formula & symmetry & case & experimental value & theory & result \\
\hline
Pt$_{6}$Cu$_{5}$Sb & - & slab model of the (001) surface, slab thickness of about 12 Å, surface indexed in the ordered cell & - & PBEsol & lattice parameter along the a axis 3.966 Å; b 7.105 Å; mean nearest-neighbour distance 2.608 Å; vertical distance between the top and bottom atoms 10.08 Å \\
trigonal YScPd & P31m & - & - & r2SCAN & lattice parameter along the a axis 7.079 Å; unit-cell edge length c 4.779 Å \\
tetragonal Sr$_{2}$Pd$_{4}$PSb$_{3}$ & P-4m2 & - & - & r2SCAN & lattice parameter along the a axis 4.603 Å; unit-cell edge length c 10.51 Å \\
tetragonal Hf$_{20}$Pd$_{11}$Pt & I4/mmm & - & - & r2SCAN & lattice parameter along the a axis 6.537 Å; unit-cell edge length c 28.58 Å \\
karrooite (magnesium dititanate) & - & tellurium dopant on a magnesium site, sublattice concentration 1/6 & - & r2SCAN & lattice parameter along the a axis 3.751 Å; b 9.816 Å; unit-cell edge length c 10.11 Å; average nearest-neighbor distance at the 6-coordinate dopant site 2.163 Å; change in cell volume per atom 2.536 % \\
hexagonal Ti$_{4}$C$_{3}$Sb & P6$_{3}$/mmc & - & - & r2SCAN & lattice parameter along the a axis 3.148 Å; unit-cell edge length c 23.24 Å \\
NbS & P3m1 & Al substituting for Nb, 1 in 18 & - & r2SCAN & lattice parameter along the a axis 3.297 Å; unit-cell edge length c 3.317 Å; average nearest-neighbor distance at the 6-coordinate dopant site 2.487 Å; change in cell volume per atom 0.085 % \\
YZnIn2 & P4/mmm & - & - & r2SCAN & lattice parameter along the a axis 4.467 Å; unit-cell edge length c 4.489 Å \\
tetragonal SrAg$_{2}$GaGe & I4mm & copper dopant on a silver site, sublattice concentration 1/10 & - & r2SCAN & lattice parameter along the a axis 4.511 Å; unit-cell edge length c 10.46 Å; average nearest-neighbor distance at the 4-coordinate dopant site 2.499 Å; change in cell volume per atom -1.366 % \\
trigonal SrLaIr$_{2}$Ga$_{2}$ & P-3m1 & platinum dopant on an iridium site, sublattice concentration 1/8 & - & r2SCAN & lattice parameter along the a axis 4.296 Å; unit-cell edge length c 8.654 Å; average nearest-neighbor distance at the 3-coordinate dopant site 2.522 Å; change in cell volume per atom 0.260 % \\
monoclinic Sr$_{5}$SnSe$_{6}$ & C2/m & - & - & r2SCAN & lattice parameter along the a axis 7.652 Å; b 13.25 Å; unit-cell edge length c 7.650 Å; ρ 4.680 g cm⁻³; mean nearest-neighbour distance 3.106 Å; angle between the a and c axes of the conventional cell 109.5 degrees \\
monoclinic Pb$_{3}$SnSSe$_{3}$ & Cm & - & - & HSE06 & lattice parameter along the a axis 4.303 Å; b 7.476 Å; unit-cell edge length c 7.485 Å; ρ 7.366 g cm⁻³; mean nearest-neighbour distance 2.891 Å; minimum distance between any two atoms 2.701 Å \\
Ni2Si3 & P63/mmc & - & - & r2SCAN & lattice parameter along the a axis 3.655 Å; unit-cell edge length c 11.08 Å \\
tetragonal Ta$_{7}$Nb & I4/mmm & zirconium dopant on a tantalum site (site 1 of 3), 14.3% Zr doping & - & r2SCAN & lattice parameter along the a axis 4.697 Å; unit-cell edge length c 13.46 Å; average nearest-neighbor distance at the 8-coordinate dopant site 2.929 Å; change in cell volume per atom 2.944 % \\
tetragonal Ga$_{5}$AlSn & P4/mmm & cadmium dopant on a tin site, sublattice concentration 1/4 & - & r2SCAN & lattice parameter along the a axis 4.052 Å; unit-cell edge length c 8.327 Å; average nearest-neighbor distance at the 8-coordinate dopant site 2.931 Å; change in cell volume per atom -0.627 % \\
Pb3SnS4 & Pmm2 & - & - & PBEsol & lattice parameter along the a axis 5.862 Å; b 8.302 Å; unit-cell edge length c 4.145 Å \\
WPdSi & Pnma & - & - & PBEsol & lattice parameter along the a axis 6.082 Å; b 3.814 Å; unit-cell edge length c 7.291 Å; ρ 12.50 g cm⁻³; mean nearest-neighbour distance 2.409 Å; average distance d$_{avg}$ from W to the 15 nearest atoms 2.896 Å \\
GeSiO4 & Cmmm & P substituting for O (next to 2 Ge and 1 Si), 1 in 32 & - & HSE06 & lattice parameter along the a axis 6.183 Å; b 6.172 Å; unit-cell edge length c 2.781 Å; average nearest-neighbor distance at the 3-coordinate dopant site 2.108 Å; change in cell volume per atom 4.159 % \\
orthorhombic TaVO$_{5}$ & Pnma & germanium dopant on a tantalum site, sublattice concentration 1/4 & - & r2SCAN & lattice parameter along the a axis 11.77 Å; b 5.481 Å; unit-cell edge length c 6.881 Å; average nearest-neighbor distance at the 6-coordinate dopant site 1.867 Å; change in cell volume per atom -3.576 % \\
trigonal Hf$_{3}$Ta$_{2}$NbC$_{6}$ & P3m1 & scandium dopant on a hafnium site (site 2 of 3), sublattice concentration 1/9 & - & r2SCAN & lattice parameter along the a axis 3.216 Å; unit-cell edge length c 15.77 Å; average nearest-neighbor distance at the 6-coordinate dopant site 2.317 Å; change in cell volume per atom -0.043 % \\
monoclinic IrPd$_{3}$Ni$_{4}$Si$_{8}$ & Cm & - & - & r2SCAN & lattice parameter along the a axis 11.79 Å; b 6.787 Å; unit-cell edge length c 5.329 Å \\
M'-YTaO4 & P2/c & Gd substituting for Ta, 1 in 4 & - & PBEsol & lattice parameter along the a axis 5.208 Å; b 5.404 Å; unit-cell edge length c 5.262 Å; average nearest-neighbor distance at the 6-coordinate dopant site 2.270 Å; change in cell volume per atom 1.754 % \\
monoclinic Li$_{2}$NbF$_{6}$ & C2/m & - & - & r2SCAN & lattice parameter along the a axis 4.901 Å; b 8.466 Å; unit-cell edge length c 4.595 Å; ρ 3.845 g cm⁻³; mean nearest-neighbour distance 1.989 Å; average distance d$_{avg}$ from Nb to the 6 nearest atoms 1.991 Å \\
α-silver gallium oxide & R-3m & vanadium dopant on a silver site, sublattice concentration 1/7 & - & r2SCAN & lattice parameter along the a axis 2.989 Å; unit-cell edge length c 18.66 Å; average nearest-neighbor distance at the 2-coordinate dopant site 1.882 Å; change in cell volume per atom 0.503 % \\
monoclinic SrCuNiF$_{6}$ & C2 & - & - & r2SCAN & lattice parameter along the a axis 5.402 Å; b 8.859 Å; unit-cell edge length c 5.251 Å \\
rhombohedral Sc$_{7}$NiI$_{12}$ & R-3 & - & - & r2SCAN & lattice parameter along the a axis 15.05 Å; unit-cell edge length c 10.21 Å \\
orthorhombic Sr$_{5}$Ca & Pmmn & zirconium dopant on a calcium site, sublattice concentration 1/4 & - & r2SCAN & lattice parameter along the a axis 5.924 Å; b 12.57 Å; unit-cell edge length c 8.475 Å; average nearest-neighbor distance at the 12-coordinate dopant site 4.062 Å; change in cell volume per atom -4.006 % \\
InAl2As3 & P1 & - & - & r2SCAN & lattice parameter along the a axis 4.111 Å; b 7.131 Å; unit-cell edge length c 10.88 Å \\
hexagonal La2O3 & P-3m1 & - & a = 3.937, c = 6.132 Å (P-3m1 lanthanum oxide, powder XRD), density = 6.57 g/cm³ (hexagonal, theoretical density) & PBEsol & lattice parameter along the a axis 3.906 Å; unit-cell edge length c 6.040 Å; ρ 6.779 g cm⁻³; mean nearest-neighbour distance 2.419 Å; average distance d$_{avg}$ from La to the 7 nearest atoms 2.509 Å \\
orthorhombic ZrFeP & Pnma & - & - & r2SCAN & lattice parameter along the a axis 6.306 Å; b 3.750 Å; unit-cell edge length c 7.007 Å; ρ 7.137 g cm⁻³; mean nearest-neighbour distance 2.410 Å; average distance d$_{avg}$ from Zr to the 16 nearest atoms 2.932 Å \\
tetragonal CdZnSn$_{2}$As$_{4}$ & I-4 & - & - & r2SCAN & lattice parameter along the a axis 5.991 Å; unit-cell edge length c 11.93 Å \\
PbFCl-type CaHCl & P4/nmm & - & a = 3.843, c = 6.847 Å (PbFCl type) & r2SCAN & lattice parameter along the a axis 3.807 Å; unit-cell edge length c 6.912 Å \\